Sc2InN (No. 166) by TM → cell volume per atom 17.0 Å³ per atom
Ta2Co3Ru3 (Fmmm) by optPBE-vdW → cell volume per atom 13.6 Å³ per atom
SrAg2Se2 (No. 164) by DFT (PBEsol) → cell volume per atom 23.7 Å³ per atom
FeGe2 (P42/mnm) by PBE0 → cell volume per atom 16.1 Å³ per atom
CB4Cl6O (No. 160), under 4.5 GPa pressure by r2SCAN+D3(BJ)-ATM → cell volume per atom 17.4 Å³ per atom; vs expt.: CB4Cl6O (R3m) at ambient pressure: volume = 22.69 Å³/atom (292 K, diffraction)
Lu2SbTe (P4/mmm) by PET-OMAD-S (machine-learned potential) → cell volume per atom 27.5 Å³ per atom
Cu2Ga3 (P-3m1), +2.25% uniaxial strain along [0001] by AM05 → cell volume per atom 15.0 Å³ per atom
HfZrW4 (No. 216) by PET-OMat-S (machine-learned potential) → cell volume per atom 18.6 Å³ per atom
Ir8PdPt (No. 83) by DFT (PBEsol) → cell volume per atom 14.2 Å³ per atom
Li2CaMgCl6 (No. 146) by PET-MAD-S 1.6+D3(BJ) (machine-learned potential) → cell volume per atom 21.1 Å³ per atom
TiSnSe4 (No. 12), -1.2% (100) biaxial strain by r2SCAN+D3(BJ) → cell volume per atom 24.2 Å³ per atom
Si5C2Ge3 (No. 160), under 8 GPa pressure by DFT (PBEsol) → cell volume per atom 15.2 Å³ per atom
GeSi5C2 (No. 160) by PET-MAD-S 1.6 (machine-learned potential) → cell volume per atom 15.0 Å³ per atom
Ag2BiAsO6 (No. 5), uniaxial strain ε = +1.2% along [100] by HSE06 hybrid DFT → cell volume per atom 13.9 Å³ per atom
Au2SnTe3 (No. 36) by SCAN+rVV10 (remark: doubtful: the cells may differ in a second way, such as a distortion that only some of them made, so their differences needn't come from the stated change) → cell volume per atom 31.1 Å³ per atom
Zn4AsPN6 (Cm), +1% biaxial strain in the (010) plane by PBEsol+D3(BJ) → cell volume per atom 10.9 Å³ per atom